First-principles data

formula  symmetry  case  lab value  theory  remark  result
CaYOF3  P4/nmm  -  -  DD-RSH-CAM with spin-orbit coupling  -  calculated band gap 8.8 eV
RbPd2S2  I4/mmm  -  -  r²SCAN  -  average volume per atom 22 Å³ per atom
(110) HgCr2O7 surface  C2  no spin  -  r2SCAN+rVV10  may be polar  surface formation energy 0.5 J/m2
LaRu  Pm-3m  -  -  r²SCAN  -  average volume per atom 22 Å³ per atom
NaMgScBr6  Fdd2  -  -  r2SCAN+rVV10  -  mass per unit volume 3.70 g/cm3; energy relative to competing phases 19 meV per atom; cohesive energy 3.60 eV per atom
rubidium germanium chloride  R3m  -  -  r2SCAN+rVV10  -  net magnetization 0.0 μB per atom
(100) antiperovskite La3SnC surface  -  -  -  r2SCAN+rVV10  -  surface formation energy 0.9 J/m2
Ru: the Ru(0001) surface with 3 N and 2 H added, structure 7b60a3  -  -  -  Ours   (PBEsol)  -  energy referenced to the starting point -0.36 eV
Pd2ZnH2  I4/mmm  -  -  PBE  -  net magnetization 0.0 μB per atom
IrCu8  I4/mmm  -  -  r²SCAN  -  mass per unit volume 10.93 g/cm3; energy relative to competing phases 43 meV per atom; cohesive energy 4.21 eV per atom; density of states at the Fermi energy 0.41 per eV per atom
(001) CsTlF2 surface  P21/m  -  -  r2SCAN+rVV10  -  surface formation energy 0.2 J/m2
PbInI3  Cmcm  -  -  HSE06  -  net magnetization 0.0 μB per atom
CaLaCu4  P6/mmm  -  -  r²SCAN  -  formation enthalpy -0.1 eV per atom
Cs2LiAlCl6  P-3m1  -  -  HSE06  -  calculated smallest direct gap 6.23 eV
CH3-grafted germanium (111) with an applied strain of +0.5%  -  -  -  PBEsol  -  grafting energy 0.482 eV per site
C in Si(001) at −2.3% strain under Sb at Δμ = −0.02 eV  -  -  -  r²SCAN  -  surface free energy 0.339 J/m2; potential for clearing -1.01 eV; distance from a phase boundary 0.99 eV; segregation energy ΔE_seg 0.243 eV
MoS2:Nb (N_Nb = 10^20.51 cm⁻³, T_growth = 1100 °C, anion share = 0.7)  -  -  -  VASP (PBEsol with hybrid band edges)  in holes, at the solubility limit  log10 of the maximum achievable doping in cm⁻³ 19.98
(110) LaMg2Ge2 surface  P4/mmm  -  -  r²SCAN  -  surface formation energy 1.0 J/m2
Pd3Hf (AuCu3 prototype, hafnium richness 0.84)  -  -  -  Ours   (PBE, five facets)  -  {100} area fraction 10.3 %; fractional area of the dominant facet family 77.5 %; work function spread 339 meV; average surface stress 1.74 N/m
Ir3Ga  I4/mmm  (111) surface  -  r²SCAN  -  surface formation energy 2.1 J/m2
CdBeF4  I41/amd  -  -  PBE0  -  Eg (PBE0) 8.16 eV
(001) HfZr2Ga5Bi2 surface  I4/mmm  -  -  r²SCAN  -  work function φ 4.4 eV
LaCoNi3Zn  P-6m2  -  -  r²SCAN  -  mass per unit volume 8.22 g/cm3; energy relative to competing phases 74 meV per atom; cohesive energy 4.21 eV per atom; density of states at the Fermi energy 0.62 per eV per atom
In2TeO6  P312  -  -  r2SCAN+rVV10  -  formation enthalpy -1.6 eV per atom
MgO: MgO with 1 C, 2 O, 1 Ti and 1 H added, and 1 Mg removed, in charge state +1, structure 0f9ae7  -  -  -  Ours   (PBEsol)  -  energy referenced to the starting point 0.43 eV
Mn2SbO6  Cm  -  -  r2SCAN+U  -  formation enthalpy -1.8 eV per atom
Pb2OS  C2/c  -  -  r2SCAN+rVV10  -  mass per unit volume 8.54 g/cm3; energy relative to competing phases 40 meV per atom; cohesive energy 3.96 eV per atom
RbAuS  Cmcm  -  -  r2SCAN+rVV10  -  net magnetization 0.0 μB per atom
Ra5Cl2F8  P3m1  -  -  r²SCAN  -  average volume per atom 22 Å³ per atom
Sr–O in Al4Ga32N36  -  -  -  HSE06 with charge correction, and PBE+U band edges corrected to HSE06  -  defect level position above Ev 0.7160 eV; photoluminescence (PL) transition energy 2.30 eV
Sr2CoFeO6  P4/mmm  -  SrFe0.5Co0.5O3 (alloy, Pm-3m): saturation moment per atom = 0.604 μB  r2SCAN+U  -  largest local moment 3.55 μ_B; net magnetization 0.00 T; abs(P(EF)) 0.0 %; magnetic energy difference ΔE = E_other − EFM (lowest-energy other order) -4.3 meV per magnetic atom
YPd2Si2  I4/mmm  -  -  r²SCAN  -  formation enthalpy -1.0 eV per atom